DFT results

Compound; Symmetry; System; Method; Remark; Result; observed
lithium nickel manganese oxide (LiNi2MnO4); No. 65; -; r2SCAN+U; -; mean atomic volume 9.1 Å3/atom; -
ordered Mg0.5Zn1.5GaSbN4; No. 1; -; r2SCAN+rVV10; -; formation energy from the elements -0.32 eV per atom; -
strontium copper indium sulfide (SrCuInS3); No. 63; -; r2SCAN+rVV10; -; formation energy from the elements -1.19 eV per atom; -
(111) OsSiTe surface; No. 31; -; r2SCAN+rVV10; may be polar; surface energy σ 1.33 J/m²; -
MgAl2TeSeS2; R3m; -; HSE06; -; theoretical bandgap 2.51 eV; -
keithconnite (Pd20Te7); -; -; r2SCAN; -; mean atomic volume 17.2 Å3/atom; -
Li-Cu-Al compound LiCuAl; No. 74; (011) slab; r2SCAN; -; work function φ 3.27 eV; -
Ba7I2F12; P-6; -; r2SCAN; -; bulk modulus K 50 GPa; -
Ga3Al2O6(AsO4); R-3; -; r2SCAN+rVV10; -; "mass per unit volume 5.20 g cm⁻³; energy relative to competing phases 85 meV/atom; cohesive energy 5.30 eV per atom"; -
Co-Ga-Sn compound Co9Ga8Sn2; No. 123; -; r2SCAN; -; "shear modulus G 81 GPa; modulus of elasticity 207 GPa"; -
ScHfZrCo3Si3; No. 33; -; r2SCAN; -; average vacancy-set energy 2.33 eV; -
cobalt telluride (CoTe3); No. 10; -; r2SCAN+rVV10; -; theoretical bandgap 0.00 eV; -
lanthanum nickel oxide (La9Ni5O19); No. 42; -; HSE06; -; "theoretical E_g^dir 2.54 eV; mass per unit volume 6.56 g cm⁻³; energy relative to competing phases 70 meV/atom"; -
gadolinium actinium uranium oxide (GdAcUO6); No. 11; -; r2SCAN; -; magnetic moment 0.00 Bohr magnetons per atom; -
Ni-Pd compound Ni5Pd4; No. 71; -; r2SCAN; -; "shear modulus G 76 GPa; modulus of elasticity 201 GPa"; -
lithium tungsten nitride (Li13W15N28); No. 12; neutral vacancy on the nitrogen sublattice, N-rich; r2SCAN; -; E_f 0.28 eV; -
ordered CaMgSe0.5S1.5; No. 13; -; r2SCAN; -; "shear modulus G 43 GPa; modulus of elasticity 107 GPa"; -
HfB2O5; No. 14; -; PBEsol; -; "shear modulus G 142 GPa; modulus of elasticity 353 GPa"; -
Yb-Ag-Ga compound YbAgGa2; No. 62; (210) slab; r2SCAN; -; r2SCAN E_ads(H2, molecular) -0.18 eV; -
mercury tungsten sulfide (HgW2S4); No. 164; -; r2SCAN; -; "shear modulus G 25 GPa; modulus of elasticity 62 GPa"; -
CuNiTe2; P3m1; -; r2SCAN; -; formation energy from the elements -0.10 eV per atom; -
lithium magnesium aluminum telluride (LiMg2AlTe4); No. 82; hydrogen in an interstitial position; r2SCAN; -; "H–host binding energy for a single guest atom -1.62 eV; volume occupied by a single inserted H atom 17.8 Å3; total magnetic moment of the cell with one extra H atom relative to the pristine cell 1 μ_B"; -
CsSn7Se8S6; No. 148; -; r2SCAN+rVV10; -; formation energy from the elements -0.56 eV per atom; -
BeCdPo2; No. 122; hydrogen in an interstitial position; the study of a defect (r2SCAN+rVV10, against HSE06's band edges); -; defect formation enthalpy at mid-gap E_F under the growth conditions most favourable to the defect 1.84 eV; -
yttrium rhenium oxide (Y3ReO7); No. 20; -; HSE06; -; theoretical E_g^dir 1.86 eV; -
TiCu2Zn; Fm-3m; -; r2SCAN; -; bulk modulus K 148 GPa; -
MoB2O6; P21; -; r2SCAN+rVV10; -; "mass per unit volume 3.52 g cm⁻³; cohesive energy 6.19 eV per atom"; -
MnSn(BO3)2; No. 148; -; r2SCAN+U; -; mean atomic volume 10.1 Å3/atom; volume = 10.15 Å³/atom (diffraction)
Cd30SnSe21S11; Cm; -; r2SCAN; -; mean atomic volume 27.7 Å3/atom; -
scandium gallium oxide (ScGaO3); No. 12; (100) slab; the study of adsorption in HSE06+D4 (starting from r2SCAN's structures); -; E_ads(H) from HSE06+D4 2.15 eV; -
ordered Na0.5Li0.5AcOTe; No. 129; -; r2SCAN+rVV10; -; "shear modulus G 30 GPa; modulus of elasticity 75 GPa"; -
Sr-Au compound Sr4Au7; No. 166; -; r2SCAN+rVV10; -; "mass per unit volume 9.99 g cm⁻³; energy relative to competing phases 35 meV/atom; cohesive energy 3.86 eV per atom; total DOS at the Fermi energy 0.41 per eV per atom"; -